Computed values

With DFT (LDA), we obtain for intermetallic Mg₃Pd₄Pb₂ (#164) a density of states within about 0.2 eV of the Fermi level of 0.310 states/eV per atom. Calculations on A-type Y₂O₃ (#164) (under uniaxial strain of -1% in the [112̄0] direction) with DFT-r2SCAN yield a volume of 14 Å³ per atom. In the lab, unstrained Y2O3 (Ia-3) shows a volume of 14.81 Å³/atom (diffraction). With DFT-PBEsol, we obtain for intermetallic Fe₂Mn₃Pt₂Ni (#25) ((001) in-plane biaxial strain of +1.5%) a density of states within about 0.2 eV of the Fermi level of 1.058 states/eV per atom, a spin polarisation near the Fermi level of 17.31 %, a largest spin moment on one atom of 2.833 μB, an energy relative to the unstrained cell of 2.640 meV/atom and a mean in-plane stress, positive in tension of 2.451 GPa. With DFT-PBEsol, we obtain for HfGeO4 (I-4m2) (remark: doubtful) a hole mass (harmonic mean over directions) of 3.762 m_e. Calculations on intermetallic Ti₅Co₄Ag (#123) (under uniaxial strain of +1% in the [110] direction) with DFT-r2SCAN yield a density of states within about 0.2 eV of the Fermi level of 0.624 states/eV per atom, a spin polarisation near the Fermi level of 56.18 % and a largest spin moment on one atom of 1.247 μB. Calculations on S (Pm-3m) (at 1.5 GPa) with DFT-r2SCAN yield a density of states within about 0.2 eV of the Fermi level of 0.433 states/eV per atom, a shear modulus (Hill average) of 17.35 GPa, a Young's modulus (Hill average) of 49.12 GPa, an elastic constant C11 of 134.6 GPa, an elastic constant C12 of 78.71 GPa and an elastic constant C44 of 12.48 GPa. As measured, S (Fddd) at ambient pressure has a Young's modulus of 19.5 GPa. As measured, S (orthorhombic, Fddd) at ambient pressure has a shear modulus of 5.3 GPa (single crystal, 298 K, isotropic average). Calculations on intermetallic Rh₈Fe (#139) with DFT-PBEsol yield a magnetic moment of 0.2 μB per atom. Calculations on NaGeBiTe₃ (#156) with rMGGAC yield an electron effective mass of 0.27 electron masses. With SevenNet-0 (machine-learned potential), we obtain for SrNi₂Sb₂ (strontium nickel antimonide) (#139) a volume of 22 Å³ per atom. Calculations on Ag₂AsOF₅ (#44) with DFT-PBEsol yield a formation energy of -1.4 eV per atom. With LDA+U, we obtain for H₄FeO₂Br₂ (#12) a largest spin moment on one atom of 3.674 μB. Calculations on In₂Al₅As₄Sb₃ (#160) (under uniaxial strain of -0.75% in the [0001] direction) with PET-OMat-S (machine-learned potential) yield a volume of 28 Å³ per atom. With GFN1-xTB (tight binding), we obtain for SnSi₄C₅ (#160) (remark: without LO-TO splitting) a highest zone-center phonon of 862 cm⁻¹. Calculations on Co3Ni (R-3m) (-3% biaxial strain in the (0001) plane) with AM05 yield a density of states within about 0.2 eV of the Fermi level of 1.040 states/eV per atom, a mean Fermi velocity of 3.243 10⁵ m/s, a spin polarisation near the Fermi level of -63.13 %, a largest spin moment on one atom of 1.532 μB, an energy relative to the unstrained cell of 34.43 meV/atom and a mean in-plane stress, positive in tension of -19.41 GPa. Calculations on Ni₅InAs (nickel indium arsenide) (#123) with SevenNet-0 (machine-learned potential) yield a volume of 13 Å³ per atom. With DFT-HSE06, we obtain for Pb₄Mg₂Se₅Te (#164) a formation energy of -0.8 eV per atom.